Calculated properties

compound	space group	system	measured	theory	calculated band gap [eV]
diniobium nitride	P4_2/mnm	-	Nb2N (hexagonal, P63/mmc): band gap 0 eV (a metal, no gap)	SCAN	0.0
CaCdYZn	P4mm	on the lattice of CaMgYZn	-	hybrid DFT (HSE06)	0.0
ScRhPdCd	F-43m	-	-	hybrid DFT (HSE06)	0.0
Ca2Ga4SO7	R3m	-	-	hybrid DFT (HSE06)	3.4
Pb3SnTe4	P4/mmm	-	-	DFT (r2SCAN)	0.6
V2InN	P63/mmc	on the lattice of Ti2InN	-	hybrid DFT (HSE06)	0.0
Pb3SnS4	R-3m	under 2 GPa	-	evGW@r²SCAN	0.3
TiAu3	I4/mmm	-	-	HISS	0.0
Mg2Cd2TeS3	Pm	-	-	RS-DDH	2.4
NbRhCo4	F-43m	-	-	HSEsol	0.0
Ga2AlN3	P3m1	under 5 GPa	Ga2AlN3 (alloy, P63mc): band gap 4.09 eV (film, photoluminescence peak)	rSCAN	3.1
SnGeSeTe	Pmn21	-	-	PBEsol0	1.3
Ba2SrCaTe4	Cmmm	-	-	DFT-PBEsol	1.4
CuSnP2	I-42d	-	-	hybrid DFT (HSE06)	0.0
BaSrHf2O6	Imm2	-	-	MS2	4.1
BaInZn2Ge	Imm2	-	-	r²SCAN+D3(BJ)	0.0